| formula | symmetry | system | functional | remark | result | experiment |
|---|---|---|---|---|---|---|
| Co$_6$PdNi | Pmm2 | - | r2SCAN-L | - | volume 11.3 Å³ per atom | - |
| CuV3O8 | C2/m | -0.5% biaxial strain in the (010) plane | r2SCAN | - | volume 12.0 Å³ per atom | - |
| VBBiO | P4/nmm | - | PBEsol | - | net moment 0.41 μB per atom | - |
| C40 TaSi$_2$ | P6$_4$22 | +2% strain along [11-20], no Poisson relaxation | PBEsol | - | calculated band gap 0.00 eV | unstrained TaSi2 (P6422): band gap = 0 eV (a metal, no gap) |
| ordered Cs$_{1.5}$Rb$_{0.5}$O | P-4m2 | - | SevenNet-l3i5 (machine-learned potential) | - | volume 31.0 Å³ per atom | - |
| Ge$_5$CdSe$_4$Te$_2$ | Pmm2 | - | PET-OMAD-S (machine-learned potential) | - | energy of formation -0.06 eV per atom | - |
| C$_{30}$H$_{16}$N$_9$ | P-1 | at a pressure of 2 GPa | LDA | - | largest spin moment on one atom 0.000 μB | - |
| C$_2$H$_{12}$F$_6$N$_6$Ti | C2/m | (001) in-plane biaxial strain of +1.2% | r2SCAN+D3(BJ) | doubtful | hole mass (harmonic mean over directions) 2.288 m_e | - |
| Ag2MnTeO6 | R3 | - | PBEsol | - | largest spin moment on one atom 2.662 μB; median energy of the optical transitions 3.346 eV | - |
| ZnAs2Te | R3m | +0.5% biaxial strain in the (0001) plane | r2SCAN+D4 | - | volume 25.1 Å³ per atom | - |
| Zr$_3$MnAl$_3$Si$_2$ | P-62m | - | r2SCAN | - | energy of formation -0.61 eV per atom | - |
| SrAg$_2$S$_2$ | P-3m1 | - | LDA | - | calculated band gap 0.59 eV | - |